Calculated properties

Gd$_3$CeO$_4$ (Amm2), under 10 GPa by HSEsol → maximum site-projected spin moment 7.024 Bohr magnetons
Sr$_2$IrNiO$_6$ (I4/m) by PBE+U → maximum site-projected spin moment 1.810 Bohr magnetons
V$_3$Pd$_5$Pb$_2$ (R-3m) by GGA-PBE → maximum site-projected spin moment 2.210 Bohr magnetons
monoclinic Cl2InP2V (Pm, no. 6), (100) biaxial strain, ε∥ = +1%, ε⊥ = 0 by DFT-LDA → maximum site-projected spin moment 2.112 Bohr magnetons
magnesium cobalt titanium oxide MgCoTi2O6 (R3, #146) by LDA+U → maximum site-projected spin moment 2.687 Bohr magnetons
manganese sulfide (I-4m2), +2% isotropic strain within the (001) plane by GGA-PBE → maximum site-projected spin moment 3.898 Bohr magnetons, E$_{strain}$ 3.175 meV atom⁻¹, avg. in-plane stress (+ = tension) 1.246 GPa; vs experiment: unstrained MnS (Fm-3m): ordered moment 4.54 μB (powder, for Mn, 4.2 K, neutron diffraction)
ZnNiF$_5$ (P2$_1$/c) by r²SCAN → maximum site-projected spin moment 2.190 Bohr magnetons
KFeZr$_2$F$_{11}$ (C2/m) by r²SCAN → maximum site-projected spin moment 3.730 Bohr magnetons
AgCuVO$_3$ (Pnna) by PBE+U → maximum site-projected spin moment 1.260 Bohr magnetons
CoZrH$_3$ (Cmcm) by DFT-LDA (remark: doubtful) → maximum site-projected spin moment 0.063 Bohr magnetons
BaMnSb$_2$ (I4/mmm), +3% isotropic strain within the (001) plane by r²SCAN → maximum site-projected spin moment 4.062 Bohr magnetons; vs experiment: BaMnSb2 (I4/mmm): ordered moment 3.95 μB (for Mn, at 4 K, by neutron diffraction, on a single crystal)
CsNa$_7$Fe$_2$O$_6$ (C2/m) by PBE+U → maximum site-projected spin moment 3.680 Bohr magnetons
Ba3Mn2O7 (I4/mmm) by r²SCAN → maximum site-projected spin moment 2.960 Bohr magnetons
Ge2V2Te5 (P-3m1), P-3m1 order with 29% unlike pairs by GGA-PBEsol → maximum site-projected spin moment 2.000 Bohr magnetons
MnCoF$_2$Cl$_2$ (Cmmm) by DFT-LDA → maximum site-projected spin moment 4.034 Bohr magnetons
La$_3$Fe$_5$TiO$_{14}$ (P321) by r²SCAN → maximum site-projected spin moment 4.010 Bohr magnetons
GdAuAl (Pnma) by PBE+U → maximum site-projected spin moment 6.950 Bohr magnetons
LiVMo$_2$O$_8$ (C2/c) by PBE+U → maximum site-projected spin moment 1.850 Bohr magnetons
CsVF6 (P42/mcm) by r²SCAN → maximum site-projected spin moment 0.000 Bohr magnetons
NaLuCo2F8 (I422) by PBE+U → maximum site-projected spin moment 2.800 Bohr magnetons
Zr$_5$Co$_4$Ni (P4/mmm) by GGA-PBE → maximum site-projected spin moment 1.060 Bohr magnetons
LiYMnO$_4$ (Pnma) by r²SCAN → maximum site-projected spin moment 2.670 Bohr magnetons
TiV$_2$Ni$_9$ (R-3m) by GGA-PBE → maximum site-projected spin moment 0.270 Bohr magnetons
rubidium nickel chloride (P6$_3$/mmc), -1% axial strain in the [0001] direction by r²SCAN → maximum site-projected spin moment 1.571 Bohr magnetons, E$_{strain}$ 0.608 meV atom⁻¹, uniaxial stress (tension positive) -0.606 GPa; vs experiment: unstrained RbNiCl3 (P63/mmc): ordered moment 1.6 μB (for Ni, extrapolated to 0 K)
iron oxychloride (P2/c) by LDA+U → maximum site-projected spin moment 4.007 Bohr magnetons
RuFeP$_6$O$_{18}$ (P-1) by r²SCAN → maximum site-projected spin moment 4.240 Bohr magnetons
MnP-type iron arsenide (Pnma) by DFT-LDA → maximum site-projected spin moment 0.914 Bohr magnetons; vs experiment: ordered moment 0.5 μB (MnP type, for Fe, double helix magnetic order)
V4Al6O15 (P1) by PBE+U → maximum site-projected spin moment 1.880 Bohr magnetons
Ta$_3$Mn$_8$Al (P3m1) by GGA-PBE → maximum site-projected spin moment 1.030 Bohr magnetons
CeAgSn (P6$_3$mc) by r²SCAN → maximum site-projected spin moment 0.958 Bohr magnetons
Eu$_3$ReB$_7$ (Cmcm) by PBE+U → maximum site-projected spin moment 6.650 Bohr magnetons
NaLiCr$_2$F$_8$ (Immm) by r2SCAN+rVV10 → maximum site-projected spin moment 2.361 Bohr magnetons